Q: What does DFT-LDA give for Nb₂Ga [I4/mmm, #139]?
A: The heat of formation is -0.22 eV/atom.

Q: What does rVV10 give for CH₇N₇O₄ [Pc, #7] (+2.4% (001) biaxial strain) (remark: doubtful)?
A: The harmonic mean of the directional hole effective masses is 4.882 m0.

Task: estimate the GGA-PBEsol result for C54 titanium digermanide [Fddd, #70] (+1% (010) biaxial strain).
Answer: V/N 15.8 Å³/atom
Measurements on unstrained TiGe2 (Fddd) find a volume of 15.97 Å³/atom (diffraction).

Q: What does PBE0-1/3 give for Bi3SbTe6 [R-3m] (at 6 GPa)?
A: The calculated band gap is 1.20 eV.

Task: estimate the rVV10 result for HT-TiPtGe [Pnma, #62] (-2.25% (001) biaxial strain) (remark: doubtful: the average over energy may be far from the value at the Fermi level itself, and can even change the other way).
Answer: average DOS within approximately ±0.4 eV of the Fermi level 0.472 states/eV per atom

Task: estimate the GGA-PBEsol result for Hf₄ZnGaN₂ [P-6m2, #187].
Answer: heat of formation -1.17 eV/atom

Q: What does r²SCAN give for Cs₂MoI₆ [P-3m1, #164]?
A: The calculated band gap is 0.00 eV.

Task: estimate the SCAN+rVV10 result for ScSiTe3 [P-31m].
Answer: me* 0.51 m0

Q: What does r²SCAN give for Y3In2N5 [Immm]?
A: The me* is 0.17 m0.

Task: estimate the MS-B86bl result for FeMnSe₃ [Cmc2₁, #36].
Answer: average DOS within approximately ±0.2 eV of the Fermi level 0.431 states/eV per atom, degree of spin polarisation around EF -20.78 % and maximum spin magnetic moment on a single atom 2.726 μB

Q: What does PET-OMat-S (machine-learned potential) give for ZrHf₂S [Cmcm, #63]?
A: The B0 is 119 GPa.

Q: What does GGA-PBEsol give for Sr₂Pd₄As₃Pb [P-4m2, #115] (-2.25% (110) biaxial strain)?
A: The average DOS within approximately ±0.2 eV of the Fermi level is 0.533 states/eV per atom and the half-trace of the in-plane stress tensor (compression negative) is -2.571 GPa.

Q: What does PET-OMat-S (machine-learned potential) give for Ti4Zr4CN [C2/m]?
A: The frequency of the lowest Γ-point optical mode (negative values denote imaginary frequencies) is 28.42 1/cm.

Q: What does PET-OMAD-S (machine-learned potential) give for caesium lead iodide [Cmcm, #63] (+1.6% (001) biaxial strain)?
A: The V/N is 45.0 Å³/atom.
When unstrained CsPbI3 (Pnma) is measured, the volume is 44.51 Å³/atom (295 K, diffraction).

Task: estimate the r²SCAN result for Ti3Pd2Ni2P4 [Pm].
Answer: mean first-shell distance ⟨R⟩ for the Ti site 2.819 Å

Q: What does rSCAN give for Ta₂CrRu [Fm-3m, #225]?
A: The V/N is 15.2 Å³/atom.